Hg2GeTe4 in I-4, +1.12% shear strain between [001] and [100] / PBEsol (remark: doubtful: the gap is so narrow that the bands may be crossed or inverted) / computed direct band gap 0.026 eV [experimental value: unstrained Hg2GeTe4 (I-4): band gap 0.4 eV (polycrystal, Goldsmid-Sharp estimate from the measured Seebeck maximum)]
LaKCsFrI$_{6}$ in F$\bar{4}$3m / PBEsol / mean atomic volume 52.1 Å³/atom
ordered Mg$_{0.4}$Cd$_{0.6}$S$_{0.6}$Te$_{0.4}$ in R3m / r2SCAN (remark: without LO-TO splitting) / maximum zone-center phonon frequency (no LO-TO splitting) 368 1/cm
Mo$_{2}$CuYO$_{8}$ in P$\bar{1}$ / r2SCAN / E$_{form}$ -2.32 eV/atom